According to rSCAN, trigonal Pb$_{2}$Si$_{3}$C$_{3}$Sn$_{2}$ (P3m1, #156) has a theoretical band gap of 0.00 eV.
According to rev-vdW-DF2, rhombohedral ZnPTe$_{3}$ (R-3, #148) has a theoretical band gap of 0.49 eV.
In the lab, HfS2 (P-3m1) shows a band gap of 2.02 eV (300 K, transmittance and thermoreflectance). According to DFT-HSE06, 1T-HfS2 (P-3m1) has a theoretical band gap of 1.65 eV.
At the HSE06@PBE level, tetragonal ordered CsCl$_{0.5}$Br$_{0.5}$ (P4/mmm, #123) (constrained to the Tl$_{2}$ClBr lattice) shows a theoretical band gap of 5.83 eV.
At the revTPSS level, MnP-type IrSi (Pnma) shows a theoretical band gap of 0.00 eV.
According to mBJ, tetragonal CdAlGaS$_{4}$ (I-4, #82) has a theoretical band gap of 3.72 eV.
According to DFT-PBE, tetragonal BaCuGaP$_{2}$ (I-4m2, #119) (uniaxial strain ∥ [100]: +1%, transverse dimensions constant) has a theoretical band gap of 0.00 eV.
At the DFT-PBE level, LiYS2 (R-3m) shows a theoretical band gap of 1.95 eV.
Measurements on unstrained GaAs0.5Sb0.5 (alloy, F-43m) find a band gap of 0.81 eV. At the DFT-HSE06 level, orthorhombic ordered GaAs$_{0.5}$Sb$_{0.5}$ (Pmm2, #25) (+2.4% (100) biaxial strain) shows a theoretical band gap of 0.00 eV.
At the optB88-vdW level, orthorhombic Pb$_{4}$Sn$_{2}$P$_{2}$O$_{13}$ (Imm2, #44) shows a theoretical band gap of 0.73 eV.
At the revTPSS level, trigonal ordered W$_{0.5}$Mo$_{0.5}$N (P-3m1, #164) (shear strain of +1.5% between the [1-100] and [0001] directions) shows a theoretical band gap of 0.00 eV.
According to PBE0@PBE, tetragonal Sr$_{2}$AlNbO$_{6}$ (P4/mmm, #123) (+0.8% (001) biaxial strain) has a theoretical band gap of 3.21 eV.